How well do first-principles methods describe rock-salt MgS (Fm-3m)?

### LO phonon
| source | value | notes |
|---|---|---|
| expt. | 430 cm⁻¹ | NaCl type |
| PBE0 | 408 cm⁻¹ | calculated |
| r²SCANh | 411 cm⁻¹ | calculated |
| PBE | 389 cm⁻¹ | calculated |
| r²SCAN0 | 417 cm⁻¹ | calculated |
| r²SCAN+rVV10 | 411 cm⁻¹ | calculated |
| RPBE | 382 cm⁻¹ | calculated |
| r²SCAN+D3 | 415 cm⁻¹ | calculated |
| HSE06 | 407 cm⁻¹ | calculated |
| PBE+D3 | 407 cm⁻¹ | calculated |
| r²SCAN+D4 | 412 cm⁻¹ | calculated |
| LDA | 404 cm⁻¹ | calculated |
| r2SCAN | 407 cm⁻¹ | calculated |
| PBEsol | 397 cm⁻¹ | calculated |
| BLYP | 377 cm⁻¹ | calculated |

### Volume
| source | value | notes |
|---|---|---|
| expt. | 17.61 Å³/atom | diffraction |
| PBEsol | 17.36 Å³/atom | calculated |
| SCAN | 17.42 Å³/atom | calculated |
| PET-MAD-S 1.6+D3(BJ) (machine-learned potential) | 17.33 Å³/atom | calculated |
| LDA | 17.09 Å³/atom | calculated |
| B3LYP | 18.05 Å³/atom | calculated |
| MACE-MPA-0 (a learned potential that was trained on PBE), at its own relaxed structure and not DFT's | 17.73 Å³/atom | calculated |
| SevenNet-l3i5 (machine-learned potential) | 17.86 Å³/atom | calculated |
| BEEF-vdW | 18.08 Å³/atom | calculated |
| PBE0 | 17.55 Å³/atom | calculated |
| MACE-MPA-0 (machine-learned potential) | 17.73 Å³/atom | calculated |
| AFQMC | 17.44 Å³/atom | calculated |
| LAK | 17.64 Å³/atom | calculated |
| r2SCAN | 17.53 Å³/atom | calculated |
| PBE | 17.86 Å³/atom | calculated |